compound & symmetry & case & theory & remark & result & expt. \\
\hline
CuLiO$_{4}$Sr$_{2}$ & P4/mmm & at the lattice parameters of LiSr$_{2}$AgO$_{4}$ & HSE03+SOC & - & calculated minimum direct band gap 2.028 eV & - \\
BeCd$_{3}$SeTe$_{3}$ & Pmm2 & - & DFT (PBEsol) & - & average electron effective mass 0.09 mₑ & - \\
ZrAl3-type InPd$_{3}$ & I4/mmm & - & DFT (PBEsol) & - & lowest zone-centre optic mode frequency (negative when imaginary) 104.9 cm-1 & - \\
CuLaO$_{3}$ & Ama2 & - & revPBE0 & - & mean atomic volume 14 Å³/atom & CuLaO3 (P4/mmm): volume 11.59 Å³/atom (diffraction) \\
AuNbTi & P4/nmm & under an applied pressure of 16 GPa & r2SCAN meta-GGA & - & cell length a 3.235 Å; length of lattice vector c 9.081 Å; mass per unit volume 11.80 g/cc; mean nearest-neighbour (NN) spacing 2.695 Å; minimum first-shell coordination distance d$_{min}$ of Nb 2.732 Å; maximum distance from Nb to its first-shell neighbors 3.235 Å & - \\
GaMn$_{6}$Si$_{3}$Sn$_{2}$ & Cmmm & under an applied pressure of 16 GPa & TM & doubtful & electronic density of states near the Fermi level (within about 0.4 eV) 0.843 states/eV per atom; spin polarization ratio near the Fermi energy 12.20 %; largest local magnetic moment (spin contribution) 1.658 μB & - \\
YAlF6 & Fm-3m & on the lattice of YGaF6 & HSE06+BSE & - & lowest direct exciton binding energy 2.451 eV; E$_{X}$ (lowest bright state) 7.622 eV; refractive index at λ = 589 nm from the Bethe–Salpeter equation 1.451 & - \\
KNa$_{2}$RbSe$_{2}$ & P4mm & - & r2SCAN meta-GGA & - & mass per unit volume 3.028 g/cc; mean nearest-neighbour (NN) spacing 3.080 Å; cell length a 4.811 Å; length of lattice vector c 7.784 Å; mean distance between the sodium site and the 4 closest atoms 2.923 Å & - \\
Cu$_{3}$NbSe$_{3}$Te & R3m & - & r2SCAN+D3(BJ)-ATM & - & formation energy from the elements -0.5 eV per atom & - \\
Pb3Sn2S2Se3 & R3m & -1% biaxial strain in the (11-20) plane & r2SCAN meta-GGA & without LO-TO splitting & top zone-centre optical mode 224 cm-1 & - \\
Ga2Al2P3As & Fmm2 & - & DFT (PBEsol) & - & mean atomic volume 21 Å³/atom & - \\
CuPt$_{2}$Ti & I4/mmm & - & HISS & - & electronic density of states near the Fermi level (within about 0.2 eV) 0.339 states/eV per atom; avg. Fermi velocity v$_{F}$ 6.410 10⁵ m/s & - \\